Simulation summary

revTPSS predicts that FeCoNi (Imm2) has a magnetic moment per atom of 1.60 μ_B/atom. Measurements on Fe0.3333Co0.3333Ni0.3333 (alloy, Fm-3m) find a saturation moment per atom of 1.7 μB (5 K, SQUID magnetometry).
r2SCAN gives Sr2MnGe2O7 (P-421m) a magnetic moment per atom of 0.00 μ_B/atom.
r2SCAN gives Co₂Rh (P3̄m1) a magnetic moment per atom of 1.36 μ_B/atom.
HSE06 predicts that Mn₄O₅ (Cmcm) (remark: not the ground state) has a magnetic moment per atom of 2.00 μ_B/atom.